With r2SCAN, we obtain for AsO5Ta (P4/nmm) (-3.6% strain applied along the [110] axis) a unit-cell parameter a of 6.647 Å, a lattice parameter c of 4.005 Å, a theoretical density of 6.312 g/cm^3, an avg. NN distance rNN of 1.712 Å and an average transverse strain of 1.304 %.
With r2SCAN, we obtain for VCoSi (F-43m) a unit-cell parameter a of 5.381 Å, a theoretical density of 5.881 g/cm^3 and an avg. NN distance rNN of 2.330 Å.
Experiment gives SnSe2 (trigonal, P-3m1) a density of 6.01 g/cm³. With r2SCAN, we obtain for tin(IV) selenide (I-42d) a unit-cell parameter a of 6.093 Å, a lattice parameter c of 10.50 Å, a theoretical density of 4.713 g/cm^3, an avg. NN distance rNN of 2.548 Å and a mean interatomic distance between selenium and its 2 nearest neighbouring atoms of 2.548 Å.
Calculations on AgHg2InSe2S2 (Cm) with r2SCAN yield a unit-cell parameter a of 15.58 Å, a cell parameter along the b axis of 4.249 Å, a lattice parameter c of 7.308 Å, a theoretical density of 6.510 g/cm^3, an avg. NN distance rNN of 2.553 Å and a ∠(a, c) of the conventional cell of 116.9 °.
Calculations on AgBa2Cu3O4 (C2/m) with HSE06 yield a unit-cell parameter a of 11.57 Å, a cell parameter along the b axis of 5.704 Å, a lattice parameter c of 5.925 Å, a theoretical density of 6.145 g/cm^3, an avg. NN distance rNN of 2.004 Å and a ∠(a, c) of the conventional cell of 118.3 °.
With r2SCAN, we obtain for ordered Sn0.25Si0.25Ge0.5 (R3m) (pressure: 0.5 GPa) a unit-cell parameter a of 4.112 Å, a lattice parameter c of 20.24 Å, a theoretical density of 4.909 g/cm^3, an avg. NN distance rNN of 2.455 Å, a shortest bond length from Sn to its first coordination sphere of 2.571 Å and a longest Sn–neighbour distance in the first coordination sphere of 2.646 Å.
Calculations on MoPd2 (R-3m) with r2SCAN yield a unit-cell parameter a of 2.772 Å, a lattice parameter c of 20.36 Å, a theoretical density of 11.35 g/cm^3 and an avg. NN distance rNN of 2.737 Å.
Calculations on InPdPtY (F-43m) with r2SCAN yield a unit-cell parameter a of 6.752 Å, a theoretical density of 10.90 g/cm^3 and an avg. NN distance rNN of 2.924 Å.
With r2SCAN, we obtain for Na2LaBiTeS3 (Pm) (-0.5% uniaxial strain along [001]) a unit-cell parameter a of 7.356 Å, a cell parameter along the b axis of 4.242 Å, a lattice parameter c of 7.372 Å, a theoretical density of 4.762 g/cm^3, an avg. NN distance rNN of 2.876 Å and a shortest bond length from Bi to its first coordination sphere of 2.817 Å.
With r2SCAN, we obtain for As4Ba3Mg2 (C2/m) a unit-cell parameter a of 17.21 Å, a cell parameter along the b axis of 4.582 Å, a lattice parameter c of 7.342 Å, a theoretical density of 4.715 g/cm^3, an avg. NN distance rNN of 2.861 Å and a ∠(a, c) of the conventional cell of 112.3 °.
With r2SCAN, we obtain for ordered GaP0.8As0.2 (R3m) a unit-cell parameter a of 3.885 Å, a lattice parameter c of 47.58 Å, a theoretical density of 4.385 g/cm^3 and an avg. NN distance rNN of 2.367 Å.
Experiment gives HfSi (Pnma) a = 6.889, b = 3.772, c = 5.223 Å (diffraction, on the paper's own axes). Experiment gives unstrained HfSi (FeB type, Pnma) a density of 10.27 g/cm³. With r2SCAN, we obtain for FeB-type HfSi (Pnma) (+0.5% biaxial strain in the (100) plane) a unit-cell parameter a of 6.837 Å, a cell parameter along the b axis of 3.793 Å, a lattice parameter c of 5.252 Å, a theoretical density of 10.07 g/cm^3, an avg. NN distance rNN of 2.584 Å and a shortest bond length from Si to its first coordination sphere of 2.464 Å.
Calculations on ordered Mg0.25Zn0.75O (P-43m) with r2SCAN yield a unit-cell parameter a of 4.553 Å, a theoretical density of 5.005 g/cm^3 and an avg. NN distance rNN of 1.966 Å.
When DyNaS2 (R-3m) is measured, a = 3.979, c = 19.898 Å (powder, diffraction). Calculations on DyNaS2 (R-3m) with PBEsol yield a unit-cell parameter a of 3.931 Å, a lattice parameter c of 19.72 Å, a theoretical density of 4.711 g/cm^3 and an avg. NN distance rNN of 2.760 Å.
With r2SCAN, we obtain for SnGe (Pmna) a unit-cell parameter a of 4.315 Å, a cell parameter along the b axis of 8.719 Å, a lattice parameter c of 6.101 Å, a theoretical density of 5.536 g/cm^3, an avg. NN distance rNN of 2.570 Å and a shortest bond length from Sn to its first coordination sphere of 2.654 Å.
With r2SCAN, we obtain for HfZrO4 (Cmmm) a unit-cell parameter a of 6.842 Å, a cell parameter along the b axis of 6.858 Å, a lattice parameter c of 3.233 Å, a theoretical density of 7.306 g/cm^3, an avg. NN distance rNN of 2.085 Å and a shortest bond length from Hf to its first coordination sphere of 2.077 Å.
With r2SCAN, we obtain for AgCu2Ir (P4/mmm) (pressure: 2.5 GPa) a unit-cell parameter a of 2.714 Å, a lattice parameter c of 7.311 Å, a theoretical density of 13.17 g/cm^3, an avg. NN distance rNN of 2.623 Å, a shortest bond length from Cu to its first coordination sphere of 2.595 Å and a longest Cu–neighbour distance in the first coordination sphere of 2.714 Å.
With r2SCAN, we obtain for Ba2Ga2TaNbO10 (P-1) a unit-cell parameter a of 5.837 Å, a cell parameter along the b axis of 5.935 Å, a lattice parameter c of 7.542 Å, a theoretical density of 6.155 g/cm^3, an avg. NN distance rNN of 1.979 Å and a shortest bond length from Nb to its first coordination sphere of 1.957 Å.
Experiment gives Bi2O6Sr (P-31m) a = 5.541, c = 5.34 Å (diffraction). With HSE06, we obtain for Bi2O6Sr (P-31m) a unit-cell parameter a of 5.541 Å, a lattice parameter c of 5.392 Å, a theoretical density of 6.967 g/cm^3, an avg. NN distance rNN of 2.148 Å, a shortest bond length from Sr to its first coordination sphere of 2.573 Å and a longest Sr–neighbour distance in the first coordination sphere of 2.573 Å.
With r2SCAN, we obtain for LiOsSiTa (F-43m) a unit-cell parameter a of 6.045 Å, a theoretical density of 12.21 g/cm^3 and an avg. NN distance rNN of 2.618 Å.
With r2SCAN, we obtain for YAg2Zn2 (I4/mmm) a unit-cell parameter a of 4.100 Å, a lattice parameter c of 11.41 Å, a theoretical density of 7.537 g/cm^3, an avg. NN distance rNN of 2.648 Å, a shortest bond length from Ag to its first coordination sphere of 2.627 Å and a longest Ag–neighbour distance in the first coordination sphere of 2.899 Å.
When MgCN2 (R-3m) is measured, a = 3.273, c = 14.128 Å (powder X-ray diffraction). With r2SCAN, we obtain for magnesium cyanamide (R-3m) a unit-cell parameter a of 3.256 Å, a lattice parameter c of 14.13 Å, a theoretical density of 2.471 g/cm^3, an avg. NN distance rNN of 1.467 Å, a shortest bond length from N to its first coordination sphere of 1.226 Å and a longest N–neighbour distance in the first coordination sphere of 1.226 Å.
Calculations on AuLaS2 (Pnnm) with HSE06 yield a unit-cell parameter a of 6.322 Å, a cell parameter along the b axis of 7.326 Å, a lattice parameter c of 4.445 Å, a theoretical density of 6.453 g/cm^3 and an avg. NN distance rNN of 2.464 Å.
With r2SCAN, we obtain for scandium tantalate (I-4m2) (-0.75% strain applied along the [001] axis) a unit-cell parameter a of 3.940 Å, a lattice parameter c of 10.20 Å, a theoretical density of 6.080 g/cm^3, an avg. NN distance rNN of 1.992 Å, a shortest bond length from Sc to its first coordination sphere of 2.054 Å and a longest Sc–neighbour distance in the first coordination sphere of 2.235 Å.
With r2SCAN, we obtain for Al2AsIn2N3 (Pm) (biaxial ε∥ = -2%, (001) plane) a unit-cell parameter a of 5.786 Å, a cell parameter along the b axis of 3.301 Å, a lattice parameter c of 6.272 Å, a theoretical density of 5.560 g/cm^3, an avg. NN distance rNN of 2.033 Å and a shortest bond length from Al to its first coordination sphere of 1.881 Å.
Calculations on CoCu2In2 (P3m1) (pressure: 4 GPa) with PBEsol yield a unit-cell parameter a of 4.092 Å, a lattice parameter c of 5.289 Å, a theoretical density of 8.998 g/cm^3, an avg. NN distance rNN of 2.492 Å, a shortest bond length from In to its first coordination sphere of 2.516 Å and a longest In–neighbour distance in the first coordination sphere of 3.030 Å.
With HSE06, we obtain for LiRbSe (P4/nmm) a unit-cell parameter a of 4.607 Å, a lattice parameter c of 7.524 Å, a theoretical density of 3.564 g/cm^3, an avg. NN distance rNN of 2.922 Å and a mean interatomic distance between selenium and its 4 nearest neighbouring atoms of 2.670 Å.
With r2SCAN, we obtain for ordered AlP0.5Sb0.5 (Pmc2_1) (+1.2% strain applied along the [001] axis) a unit-cell parameter a of 4.093 Å, a cell parameter along the b axis of 7.098 Å, a lattice parameter c of 6.835 Å, a theoretical density of 3.457 g/cm^3, an avg. NN distance rNN of 2.457 Å and a shortest bond length from P to its first coordination sphere of 2.386 Å.
Calculations on Pb5S3Se2 (R-3m) (-4.5% uniaxial strain along [0001]) with r2SCAN yield a unit-cell parameter a of 4.350 Å, a lattice parameter c of 50.08 Å, a theoretical density of 7.831 g/cm^3, an avg. NN distance rNN of 3.008 Å, a shortest bond length from S to its first coordination sphere of 2.985 Å and a longest S–neighbour distance in the first coordination sphere of 2.989 Å.
Calculations on NiPtRu2 (Cmmm) (biaxial ε∥ = +0.8%, (100) plane) with r2SCAN yield a unit-cell parameter a of 5.213 Å, a cell parameter along the b axis of 7.713 Å, a lattice parameter c of 2.676 Å, a theoretical density of 14.07 g/cm^3, an avg. NN distance rNN of 2.607 Å and a shortest bond length from Pt to its first coordination sphere of 2.607 Å.
Calculations on AsCa2MgP (Cmc2_1) with r2SCAN yield a unit-cell parameter a of 4.219 Å, a cell parameter along the b axis of 15.94 Å, a lattice parameter c of 7.286 Å, a theoretical density of 2.851 g/cm^3 and an avg. NN distance rNN of 2.708 Å.
With r2SCAN+D3(BJ), we obtain for ordered In0.75Ga0.25Se0.5S0.5 (R3m) a unit-cell parameter a of 3.875 Å, a lattice parameter c of 49.20 Å, a theoretical density of 4.953 g/cm^3, an avg. NN distance rNN of 2.537 Å, a shortest bond length from Ga to its first coordination sphere of 2.494 Å and a longest Ga–neighbour distance in the first coordination sphere of 2.618 Å.